{"compound": "C₂Mo₅N₆Ta₆V", "space_group": "P4mm, tetragonal", "system": "intermediate pair", "method": "HSE06", "remark": "doubtful: it includes the strain energy of another functional's geometry", "interaction energy of the pair (negative for attraction) [eV]": -0.111}
{"compound": "GaIrV", "space_group": "P6̄2m, hexagonal", "system": "(101̄0) slab, film thickness 12.4 Å", "method": "HSE06", "remark": "doubtful: the cells may be in different spin or electronic states, so their differences needn't come from the stated change", "density of states within about 0.2 eV of the Fermi level [states/eV per atom]": 0.500}
{"compound": "Mg₂Pt₉Zr", "space_group": "P4/mmm, tetragonal", "system": "Pd substitutional on Pt (site 1 of 4), on 1 of 18 sublattice sites", "method": "PBEsol", "density of states within about 0.4 eV of the Fermi level [states/eV per atom]": 0.680}
{"compound": "CrN₅Nb₄", "space_group": "I4/m, tetragonal", "system": "(001) slab, film thickness 8.6 Å", "method": "PBEsol+DMFT", "largest lasting moment of a d shell in the paramagnet [μB]": 3.778, "largest instantaneous moment of a d shell [μB]": 3.905}
{"compound": "AlFe₂LaO₆", "space_group": "Imm2, orthorhombic", "system": "(100) slab, film thickness 5.6 Å", "method": "HSE03", "largest spin moment on one atom [μB]": 4.044}
{"compound": "Ir₂MgNb₂", "space_group": "P4/mbm, tetragonal", "system": "Ta substitutional on Nb, on 1 of 12 sublattice sites", "method": "PBEsol", "density of states within about 0.4 eV of the Fermi level [states/eV per atom]": 0.631}
{"compound": "NbRu₂Zr", "space_group": "Fm3̄m, cubic", "system": "(110) slab, film thickness 4.5 Å", "method": "vdW-DF-C09", "work function [eV]": 3.80}
{"compound": "AuPdScZn", "space_group": "F4̄3m, cubic", "system": "(110) slab, film thickness 9.0 Å", "method": "LDA", "remark": "doubtful: it includes the strain energy of another functional's geometry", "surface energy [J/m2]": 1.77}
{"compound": "A15 triniobium aluminide", "system": "Pt substitutional on Al, with 25% platinum", "method": "PBEsol+DMFT", "largest lasting moment of a d shell in the paramagnet [μB]": 0.130, "largest instantaneous moment of a d shell [μB]": 1.745}
{"compound": "Co₂Mn₄Pt₃", "space_group": "C2/m, monoclinic", "method": "MACE-MPA-0 (machine-learned potential)", "bulk modulus [GPa]": 137}
{"compound": "La2MnIr3", "space_group": "R-3m", "method": "r²SCAN", "lattice constant a [Å]": 5.646, "lattice constant c [Å]": 12.45}
{"compound": "Cs₂Se₄SrZn₂", "space_group": "C2/m, monoclinic", "system": "(010) slab, film thickness 6.3 Å", "method": "MS0", "electron affinity [eV]": 2.40}
{"compound": "Al₆TaV", "space_group": "P4/mmm, tetragonal", "system": "Ti substitutional on Ta, on 1 of 4 sublattice sites", "method": "WC", "density of states within about 0.4 eV of the Fermi level [states/eV per atom]": 0.282}
{"compound": "Y5Te", "space_group": "P4/mmm", "system": "(110) surface, 10.7 Å film", "method": "PET-OMat-S (machine-learned potential)", "surface energy [J/m2]": 0.67}
{"compound": "Fe₄Mn₃", "space_group": "R3m, rhombohedral", "system": "(112̄0) slab, film thickness 6.1 Å", "method": "PBEsol", "remark": "not the ground state; doubtful", "work function [eV]": 4.13}
{"compound": "Au₂Ti", "space_group": "I4/mmm, tetragonal", "method": "optPBE-vdW", "density of states within about 0.4 eV of the Fermi level [states/eV per atom]": 0.701, "spin polarisation near the Fermi level [%]": 25.51, "largest spin moment on one atom [μB]": 0.297}
{"compound": "HoPd₂Si₂", "space_group": "I4/mmm, tetragonal", "expt.": "volume = 17.34 Å³/atom (diffraction)", "method": "SCAN+rVV10", "volume [Å³/atom]": 16.5}
{"compound": "Pd6Cu2Ge", "space_group": "C2/m", "system": "As substituting for Ge, 1 in 4", "method": "r²SCAN", "density of states within about 0.4 eV of the Fermi level [states/eV per atom]": 0.536}
{"compound": "As₄Cd₂SiSn", "space_group": "I4̄2m, tetragonal", "system": "neutral interstitial Cu atom, 32-atom supercell", "method": "PBEsol", "density of states within about 0.4 eV of the Fermi level [states/eV per atom]": 0.149}
{"compound": "AuLaZn₂", "space_group": "Cmcm, orthorhombic", "system": "(001) slab, film thickness 10.1 Å", "method": "HSE06", "remark": "doubtful: it includes the strain energy of another functional's geometry", "surface energy [J/m2]": 1.05}
{"compound": "GaSc₂Sn₃", "system": "(001) film, ca. 8 Å thick, in the ordered crystal's own setting", "method": "HSE06", "remark": "doubtful", "density of states within about 0.2 eV of the Fermi level [states/eV per atom]": 0.612}
{"compound": "CaFe₂LaO₆", "space_group": "Pmn2₁, orthorhombic", "method": "BEEF-vdW", "density of states within about 0.4 eV of the Fermi level [states/eV per atom]": 0.496, "spin polarisation near the Fermi level [%]": -57.00, "largest spin moment on one atom [μB]": 2.888}
{"compound": "Cd₂Se₃Zn", "space_group": "P3m1, trigonal", "method": "HSE06", "lattice constant a [Å]": 4.233, "lattice constant c [Å]": 10.44, "density [g/cm³]": 5.403, "mean distance to the nearest neighbour [Å]": 2.562, "shortest distance between two atoms [Å]": 2.463}
{"compound": "MgCu2O4", "space_group": "Imma", "system": "N substituting for O (next to 2 Cu and 2 Mg), 12.5% N", "method": "HISS", "net spin moment of the cell [μB]": 5.001, "largest spin moment on one atom [μB]": 1.166}